Simulation summary

SnSSe, 2D form, +1.5% uniaxial strain in its plane, at right angles to a shortest lattice vector, other dimensions held; PBEsol+D3(BJ); calculated smallest direct gap 1.306 eV
NbMn6O12 (space group R-3); PBE+U; maximum atom-resolved spin moment 3.950 μB
hcp Rh (space group P63/mmc), at 6 GPa; PET-OMat-S (machine-learned potential); volume per atom 14 Å³ per atom [experimental value: Rh (Fm-3m) at ambient pressure: volume 13.75 Å³/atom (diffraction)]
In₂Cu₉Gd (space group P4/mbm, #127); PBE+U; volume per atom 15 Å³ per atom
indium phosphide, +1.5% uniaxial strain along [110]; RPBE; electron band mass 0.05 mₑ [experimental value: unstrained InP (zincblende, F-43m): electron mass 0.08 m_e (298 K)]
GeSi5 (space group P2/m); Tersoff (force field); volume per atom 20 Å³ per atom
Ag5CuGe2 (space group Pm), on the lattice of Ag5CuSn2; LAK (remark: doubtful: the k-mesh, or the interpolation on it, may be too coarse); mean density of states in a window of roughly ±0.2 eV centred on EF 0.279 states/eV per atom
W₄S₃Se₅ (space group P3m1, #156), +2% biaxial strain in the (0001) plane, other dimensions held; GFN1-xTB (tight binding); mh* (harmonic average over directions) 0.680 mₑ; strain energy 9.529 meV per atom; average in-plane stress (σxx + σyy)/2 (tensile > 0) 4.068 GPa
Li₃PSeS₃ (space group Aem2, #39); GGA-PBE; crystal density 2.277 g/cm³; mean distance to the closest neighbouring atom 2.230 Å; unit-cell parameter a 8.049 Å; b-axis length 8.022 Å; c 10.25 Å
ZrNiF₆ (space group Fm-3m, #225); r2SCAN+rVV10; G_VRH 39.71 GPa; modulus of elasticity (Hill average) 104.8 GPa; elastic stiffness constant C11 231.4 GPa; elastic stiffness constant C12 29.18 GPa; elastic stiffness constant C44 18.70 GPa; maximum atom-resolved spin moment 1.742 μB
Ga₂FeSe₄ (space group I-42m, #121); GGA-PBE; crystal density 4.863 g/cm³; mean distance to the closest neighbouring atom 2.439 Å; unit-cell parameter a 5.513 Å; c 11.48 Å; average distance from the Fe site to its 4 nearest neighbors 2.429 Å
TaLi₂SbO₆ (space group R3, #146); PET-OMat-S (machine-learned potential); volume per atom 11 Å³ per atom